Simulation summary

Compound & Space group & Case & Functional & Calculated band gap [eV] & lab value \\
\hline
fcc Ca & Fm-3m & -1% uniaxial strain along [001] & GGA-PBEsol & 0.00 & unstrained Ca (fcc, Fm-3m): band gap 0 eV (a metal, no gap) \\
paraelectric NbLiO$_3$ & - & +3% equibiaxial strain in (0001) & r2SCAN meta-GGA & 2.85 & unstrained NbLiO3 (R3c): optical gap 3.8 eV (optical absorption) \\
Ti$_5$C$_2$N$_3$ & R$\bar{3}$m & - & MS2 & 0.00 & - \\
2H-WSe2 & P63/mmc & +1.5% biaxial strain in the (0001) plane & GFN1-xTB (tight binding) & 1.36 & unstrained WSe2 (layer-type, P63/mmc): band gap 1.2 eV \\
ordered Ni$_2$Ge$_{0.25}$Si$_{0.75}$ & Imm2 & external pressure of 4 GPa & rev-vdW-DF2 & 0.00 & - \\
Li2TaNbO6 & R-3 & +4.5% uniaxial strain along [0001] & HSE06@PBE & 4.56 & - \\
B2 W$_{0.5}$Mo$_{0.5}$ & - & - & r2SCAN meta-GGA & 0.00 & - \\
WSSe & R3m & - & PBE0@PBE & 1.91 & WSSe (R3m): optical gap 1.77 eV (film, 1 layer, 295 K, micro-photoluminescence peak) \\